Computed values

Calculations on ordered Al0.5Ga0.5 [R-3m] with DFT-LDA yield a mean atomic volume of 16.3 Å3/atom. With HSEsol, we obtain for InLiSn [F-43m] a mean atomic volume of 21.9 Å3/atom. Experimentally, InLiSn (F-43m) has a volume of 24.80 Å³/atom (diffraction). Calculations on CrMo2Pd6Zn3 [Cmmm] with SevenNet-l3i5 (machine-learned potential) (remark: not the ground state; doubtful: it relaxed to a cell whose proportions differ from the given one's by over 8%) yield a K_0 of 156 GPa. With HSE06 hybrid DFT, we obtain for InSn [P4/mmm] (+2% uniaxial strain along [100], other dimensions held) a calculated bandgap of 0.00 eV. When unstrained InSn (phase not stated) is measured, the band gap is 0 eV (a metal, no gap). Calculations on Ba3STe2 [I4/mmm] with HSE06 hybrid DFT yield a mean atomic volume of 40.2 Å3/atom. With DFT-LDA, we obtain for ordered Ta0.5Nb0.5Pd [P4mm] a mean density of states in a window of roughly ±0.2 eV centred on E_F of 0.701 states/eV per atom and a ⟨v_F⟩ of 3.901 10⁵ m/s. Calculations on beta-CuI [P-3m1] with vdW-DF3-opt1 yield a lowest zone-center optical phonon frequency (negative if imaginary) of 35.97 cm-1. With MACE-MPA-0 (machine-learned potential), we obtain for Mg3Ru [P6_3/mmc] a K_0 of 73 GPa.